When Al₃Ti₂Si (Pm) is calculated with GGA-PBEsol, the density is 3.725 g/cm³, the mean distance to the nearest neighbour is 2.668 Å, the mean distance from Si to its 8 nearest neighbours is 2.728 Å and the mean distance from Al to its 8 nearest neighbours is 2.721 Å. When ordered Ba₀.₅Sr₀.₅HfO₃ (Cmmm) is calculated with r²SCAN, the density is 7.980 g/cm³, the mean distance to the nearest neighbour is 2.217 Å, the lattice constant a is 8.239 Å, the lattice constant b is 8.270 Å, the lattice constant c is 4.140 Å and the mean distance from Hf to its 6 nearest neighbours is 2.070 Å. When GaInHgTe₄ (I-4) is calculated with r²SCAN, the density is 6.225 g/cm³, the mean distance to the nearest neighbour is 2.703 Å, the lattice constant a is 6.138 Å, the lattice constant c is 12.68 Å, the mean distance from In to its 4 nearest neighbours is 2.830 Å and the mean distance from Ga to its 4 nearest neighbours is 2.649 Å. We ran GGA-PBEsol on InGaAl2O6 (R3) and found that its density is 5.378 g/cm³, its mean distance to the nearest neighbour is 1.911 Å, its lattice constant a is 5.114 Å, its lattice constant c is 13.68 Å, its mean distance from Ga to its 3 nearest neighbours is 1.899 Å and its mean distance from In to its 3 nearest neighbours is 2.149 Å. We ran GGA-PBEsol on ordered Hf₀.₅Ti₀.₅ (C2/m) and found that its density is 9.811 g/cm³, its mean distance to the nearest neighbour is 2.933 Å, its lattice constant a is 10.89 Å, its lattice constant b is 3.060 Å, its lattice constant c is 5.211 Å and its β of the conventional cell is 118.1 °. We ran GGA-PBEsol on β-yttrium disilicate (C2/m) and found that its density is 4.030 g/cm³, its mean distance to the nearest neighbour is 1.746 Å, its lattice constant a is 6.854 Å, its lattice constant b is 8.966 Å, its lattice constant c is 4.740 Å and its β of the conventional cell is 101.8 °. In the lab, it shows a density of 4.02 g/cm³ (β, theoretical (X-ray) density) and a = 6.9, b = 8.98, c = 4.72 Å (on the paper's own axes). We ran GGA-PBEsol on ordered In₀.₇₅Al₀.₂₅P₀.₇₅Sb₀.₂₅ (Aem2) and found that its density is 4.697 g/cm³, its mean distance to the nearest neighbour is 2.475 Å, its lattice constant a is 8.407 Å, its lattice constant b is 8.352 Å, its lattice constant c is 11.81 Å and its mean distance from Sb to its 4 nearest neighbours is 2.724 Å. We ran GGA-PBE on Co₂PdPtGe₄ (Pm) and found that its density is 9.865 g/cm³, its mean distance to the nearest neighbour is 2.398 Å, its lattice constant a is 5.444 Å, its lattice constant b is 3.574 Å, its lattice constant c is 6.141 Å and its β of the conventional cell is 90.47 °. We ran r²SCAN on cesium monofluorophosphate (Pnma) and found that its density is 4.132 g/cm³, its mean distance to the nearest neighbour is 1.981 Å, its lattice constant a is 8.338 Å, its lattice constant b is 6.371 Å, its lattice constant c is 11.01 Å and its mean distance from Cs to its 7 nearest neighbours is 3.171 Å. In the lab, it shows a = 8.282, b = 6.358, c = 10.983 Å (100 K, diffraction, on the paper's own axes). We ran GGA-PBE on ordered Si₀.₈₇₅Ge₀.₁₂₅ (P-43m) and found that its density is 2.675 g/cm³, its mean distance to the nearest neighbour is 2.380 Å, its lattice constant a is 5.508 Å, its mean distance from Ge to its 4 nearest neighbours is 2.415 Å and its mean distance from Si to its 4 nearest neighbours is 2.381 Å. When InMo3 (Fm-3m) is calculated with GGA-PBE, the density is 9.863 g/cm³, the mean distance to the nearest neighbour is 2.803 Å, the lattice constant a is 6.473 Å, the mean distance from Mo to its 8 nearest neighbours is 2.803 Å and the mean distance from In to its 8 nearest neighbours is 2.803 Å. When CuZnF₄ (I4/mcm) is calculated with GGA-PBE, the density is 5.066 g/cm³, the mean distance to the nearest neighbour is 1.974 Å, the lattice constant a is 5.156 Å, the lattice constant c is 10.11 Å and the mean distance from Zn to its 8 nearest neighbours is 2.217 Å. When Sn₂Mn₆YSi₂Ge₂ (P6/mmm) is calculated with GGA-PBE, the density is 7.191 g/cm³, the mean distance to the nearest neighbour is 2.599 Å, the lattice constant a is 5.195 Å, the lattice constant c is 8.472 Å, the mean distance from Sn to its 8 nearest neighbours is 2.758 Å and the mean distance from Si to its 8 nearest neighbours is 2.749 Å. When NbZr₄C₃N₂ (Imm2) is calculated with r²SCAN, the density is 7.032 g/cm³, the mean distance to the nearest neighbour is 2.282 Å, the lattice constant a is 3.280 Å, the lattice constant b is 4.600 Å, the lattice constant c is 16.34 Å and the mean distance from Zr to its 6 nearest neighbours is 2.314 Å. When MnFe3Co4B4 (Amm2) is calculated with GGA-PBEsol, the density is 8.176 g/cm³, the mean distance to the nearest neighbour is 2.099 Å, the lattice constant a is 4.104 Å, the lattice constant b is 7.171 Å, the lattice constant c is 6.921 Å and the mean distance from Fe to its 15 nearest neighbours is 2.443 Å. We ran LDA on PbTaSeS (P31m) and found that its density is 9.446 g/cm³, its mean distance to the nearest neighbour is 2.582 Å, its lattice constant a is 5.792 Å, its lattice constant c is 9.061 Å, its mean distance from Se to its 3 nearest neighbours is 2.570 Å and its mean distance from S to its 3 nearest neighbours is 2.444 Å.